Calculated properties

Calculations on MgBeSn2P2As2 (space group P1) (biaxially strained by +2% in the (001) plane) with HSE06 hybrid DFT (remark: without LO-TO splitting) yield a maximum zone-center phonon frequency (no LO-TO splitting) of 508 cm^-1. With SevenNet-0 (machine-learned potential), we obtain for WV2C2 (space group R-3m) a bulk modulus of 192 GPa. With r2SCAN meta-GGA, we obtain for Mo2ZrN (space group Cmmm) a DOS within ~0.2 eV of E_F of 0.786 states/eV per atom and an average band velocity magnitude at E_F of 3.381 10⁵ m/s. Calculations on ordered In0.6Ga0.2Al0.2As (space group Cm) with r2SCAN meta-GGA yield an average volume per atom of 26 Å^3/atom. With DFT-LDA, we obtain for Ta2Nb7 (space group C2/m) (+2% biaxial strain in the (100) plane) a DOS within ~0.2 eV of E_F of 1.456 states/eV per atom. Experiment gives Nb2O5 (H, P2/m) a highest zone-centre phonon of 995 cm⁻¹ (298 K). With HSE06+D3(BJ), we obtain for Nb2O5 (space group Pmmn) (remark: without LO-TO splitting) a maximum zone-center phonon frequency (no LO-TO splitting) of 1014 cm^-1. Calculations on CrSnO2 (space group P63/mmc) (+1.5% biaxial (11-20) strain at constant perpendicular cell length) with r2SCAN meta-GGA yield a DOS within ~0.2 eV of E_F of 0.103 states/eV per atom, a spin polarization ratio near the Fermi energy of 5.45 %, a highest spin magnetic moment among all atomic sites of 2.646 Bohr magnetons, a ΔE vs. the undeformed cell of 6.280 meV per atom and an average in-plane stress (tensile positive) of 4.971 GPa. Measurements on unstrained C (Fd-3m) find a volume of 5.67 Å³/atom (323 K, diffraction). Calculations on C (space group Fd-3m) (+2.4% uniaxial strain along [111]) with DFT-LDA yield an average volume per atom of 6 Å^3/atom. With r2SCAN meta-GGA, we obtain for NbPdPt (space group Imm2) (in the NbCoPd lattice) a DOS within ~0.2 eV of E_F of 0.547 states/eV per atom and an average band velocity magnitude at E_F of 4.516 10⁵ m/s. With DFT (PBEsol), we obtain for ordered Ba0.5Sr0.5Al2S2Se2 (space group C222) a m_h* (harmonic average over directions) of 0.795 m0, a G_VRH of 20.61 GPa, a Young's modulus (Voigt–Reuss–Hill average) of 51.78 GPa, an ω_max(Γ) of the simulation cell of 472.7 cm^-1, a mixing energy relative to BaAl2S2Se2 and SrAl2S2Se2 in the Cccm structure of 2.429 meV per atom and a Poisson's ratio ν_H in the Hill approximation of 0.256. In the lab, unstrained ZnS (P63mc) shows a volume of 19.81 Å³/atom (diffraction). Calculations on wurtzite ZnS (space group P63mc) (-1% biaxial strain in the (10-10) plane) with Stillinger-Weber (force field) yield an average volume per atom of 20 Å^3/atom. With HSE06 hybrid DFT, we obtain for ordered Zr2.5Ti0.5Sn (space group I4/mmm) an isotropic aggregate V_P of 4.933 km/s, a speed of sound (shear waves, polycrystal) of 2.632 km/s and a Debye temperature Θ_D from the average sound velocity of 314.8 K. Calculations on AgAlO2 (space group I-42d) with DFT-LDA yield a computed direct gap E_g,dir of 0.775 eV. Calculations on Zr2N (space group R-3m) with r2SCAN meta-GGA yield an average volume per atom of 16 Å^3/atom. Calculations on Nb6CN2 (space group P312) with vdW-DF3-opt2 yield a heat of formation of -0.9 eV/atom. Calculations on AuPS2 (space group Cm) (uniaxial strain ε = +2.4% along [001]) with HSE06+D3 yield a lowest zone-center optical phonon frequency (negative if imaginary) of 93.14 cm^-1. Calculations on BaCaMg2In2 (space group P-3m1) with vdW-DF-cx yield a DOS within ~0.2 eV of E_F of 0.594 states/eV per atom. With PET-OMAD-S (machine-learned potential), we obtain for ordered Ga0.75Al0.25P0.5Sb0.5 (space group R3m) (remark: without LO-TO splitting) a maximum zone-center phonon frequency (no LO-TO splitting) of 413 cm^-1. With vdW-DF2, we obtain for SrBrCl (space group P4/nmm) (superlattice with 1/1 periodicity) an average volume per atom of 33 Å^3/atom. With DFT (PBEsol), we obtain for ordered Ta0.5Nb0.5As0.5P0.5 (space group Pmm2) an average volume per atom of 16 Å^3/atom. Calculations on ordered CdSiP0.5As1.5 (space group C2) with DFT (PBEsol) yield a computed E_g of 0.9 eV. With HSE06 hybrid DFT, we obtain for ordered Sr0.5Ca0.5LaPd2As2 (space group C2/m) a heat of formation of -1.3 eV/atom. With SCAN, we obtain for Ru2GaP (space group P4/mmm) (in the Ru2AlP lattice) a computed E_g of 0.0 eV. Calculations on YFI2 (space group P63/mmc) with DFT-LDA yield a m_h* (harmonic average over directions) of 0.584 m0, a G_VRH of 18.68 GPa, a Young's modulus (Voigt–Reuss–Hill average) of 47.65 GPa, an elastic stiffness c11 of 102.4 GPa and an elastic stiffness c12 of 41.18 GPa.